First-principles data

[GGA-PBEsol] ordered Mg0.5Cd0.25Zn0.25O (P4mm, no. 99), under biaxial strain of -1.5% in the (001) plane: strain energy = 2.789 meV atom⁻¹, mean in-plane stress σ∥ (positive = tensile) = -2.300 GPa
[HSE12s] InAl2 (R-3m, no. 166): DOS within ~0.2 eV of EF = 0.321 states/eV per atom, VRH shear modulus G = 10.80 GPa, Young's modulus (Voigt–Reuss–Hill average) = 30.03 GPa, C11 = 68.42 GPa, C12 = 42.38 GPa, C13 = 31.04 GPa
[SOGGA] Na2ScO6Br (R-3, no. 148), at the lattice parameters of Na2ScO6I: lowest optical phonon frequency at Γ (imaginary shown as negative) = 79.65 1/cm
[PET-OMAD-S (machine-learned potential)] Mg6IrCu2 (P-3m1): volume per atom = 17.0 Å³/atom
[PBEsol on HSE06 bands + SOC] ScGaAl2N4 (P3m1): mean mobility of electrons over crystal directions at room temperature = 44.16 cm²/Vs, electron mobility in the ab plane at room temperature = 66.16 cm²/Vs, c-axis component of the electron mobility tensor at room temperature = 0.171 cm²/Vs, electron mobility parallel to the applied stress at room temperature = 0.171 cm²/Vs, mean transverse electron mobility (⊥ to the loading axis, 300 K) = 66.16 cm²/Vs, hole mobility at room temperature averaged over x, y and z = 21.18 cm²/Vs
[GGA-PBEsol] Fr2MnCl6 (Fm-3m): bulk elastic modulus = 11 GPa
[LDA] Ca6SnS8 (Fm-3m, no. 225): volume per atom = 22.8 Å³/atom
[TPSS] OsSb4 (C222_1, no. 20): calculated Eg (direct) = 0.533 eV
[TASK] Ca2Sn3O8 (C2/m), +2% uniaxial strain along [010], other dimensions held: calculated E_gap = 4.29 eV
[r²SCAN] Ba3OS2 (P-3m1, no. 164), ε_[1-100] = +2.4%, uniaxial: lowest optical phonon frequency at Γ (imaginary shown as negative) = 38.01 1/cm
[GGA-PBEsol] Mg2CdSe2Te (Cmc2_1, no. 36): lowest optical phonon frequency at Γ (imaginary shown as negative) = 37.81 1/cm, average high-frequency dielectric constant = 5.857, orientationally averaged refractive index in the long-wavelength limit = 2.420
[HSE] C54 titanium digermanide (Fddd, no. 70), under biaxial strain of +1% in the (100) plane: volume per atom = 15.9 Å³/atom [experimental value: unstrained TiGe2 (Fddd): volume = 15.97 Å³/atom (diffraction)]
[r2SCAN+D3(BJ)-ATM] Rb2Li2ThO4 (C2/m, no. 12), under biaxial strain of +1.5% in the (010) plane (remark: without LO-TO splitting): top zone-centre optical mode = 567 1/cm
[optB88-vdW] ruthenium monoboride (Immm, no. 71) (remark: doubtful: it includes the strain energy of another functional's geometry): ΔE (vs. P-6m2 phase) = 24.43 meV atom⁻¹
[r²SCAN] Ga3AlAs2Bi2 (P3m1) (remark: without LO-TO splitting): top zone-centre optical mode = 342 1/cm
[PET-OMat-S (machine-learned potential)] TbMn2Si2 (I4/mmm, no. 139) (remark: not the ground state): volume per atom = 15.7 Å³/atom